With GGA-PBEsol, we obtain for In5Al2P7 (R3m) (remark: doubtful) an average electronic part of the relative permittivity of 10.20, a lattice thermal conductivity at 300 K, averaged over x, y and z of 26.22 W/m-K, a κ_L perpendicular to c at 300 K of 28.98 W/m-K, a c-axis lattice thermal conductivity at 300 K of 20.70 W/m-K, a directionally averaged lattice thermal conductivity at 300 K without isotope scattering of 26.31 W/m-K and a zero-frequency electronic refractive index (directional average) of 3.194.
With GGA-PBEsol, we obtain for AlNi4Sb (F-43m) (remark: without LO-TO splitting) an ω_max(Γ) of 392 cm⁻¹.
With GGA-PBEsol, we obtain for La2InGe (Amm2) a lowest zone-centre optic mode frequency (negative when imaginary) of 76.49 cm⁻¹, an electron-phonon coupling parameter of 0.537 and an electron mean free path at 300 K of 2.198 nm.
With LAK, we obtain for Co3CuN (Pm-3m) an electronic DOS in a window of about ±0.2 eV centered on the Fermi energy of 0.282 states/eV per atom, a spin polarization near the Fermi level of -67.68 % and a maximum local spin moment of 1.829 Bohr magnetons.
Calculations on SrGaAlS4 (P4/nbm) with GGA-PBEsol yield an elastic constant C13 of 18.35 GPa, an elastic constant C33 of 115.9 GPa, an elastic constant C44 of 21.47 GPa, a ν_VRH of 0.245, a v_L (polycrystal) of 4.665 km s⁻¹ and a transverse sound velocity v_t of the polycrystalline aggregate of 2.712 km s⁻¹.
Calculations on Ga4PAs3 (P-4m2) with r2SCAN meta-GGA yield a calculated band gap of 1.2 eV. As measured, Ga4PAs3 (alloy, F-43m) has a band gap of 1.72 eV (film, photoluminescence).
With HSE06 hybrid DFT, we obtain for TlLiMg3O4 (Cm) a volume per atom of 13 Å³ per atom.
With PET-MAD-S 1.6 (machine-learned potential), we obtain for LaAu5F8 (I-4m2) (fixed LaAg5F8 cell) a lowest zone-centre optic mode frequency (negative when imaginary) of -130.7 cm⁻¹.
Calculations on Sr2ZnTe2F2 (P-4m2) with HSE06 hybrid DFT yield a calculated band gap of 2.6 eV.
Calculations on MgCd3O4 (P-4m2) with HSE06 hybrid DFT yield a calculated min. direct gap of 1.353 eV.
Calculations on Zn3In2O6 (R3m) ((0001)-plane biaxial strain: +3%, cell clamped out of plane) with r2SCAN meta-GGA yield a lowest zone-centre optic mode frequency (negative when imaginary) of 56.97 cm⁻¹.
Calculations on RbCsSc2Se4 (P-6m2) (fixed RbCsSc2S4 cell) with DFT-LDA yield a calculated min. direct gap of 1.832 eV.
With HSE06 hybrid DFT, we obtain for NiNbVO6 (P1) (remark: doubtful) an average electron effective mass of 2.38 m₀.
Calculations on CaSrGe (F-43m) with GGA-PBEsol yield a volume per atom of 33 Å³ per atom. Experiment gives CaSrGe (Pnma) a volume of 30.77 Å³/atom (diffraction).
Calculations on Rb2PdF6 (P-3m1) with GGA-PBEsol yield an ε(0) of 7.
Calculations on Hg2MgZn3S6 (Cm) with HSE06 hybrid DFT yield a volume per atom of 22 Å³ per atom.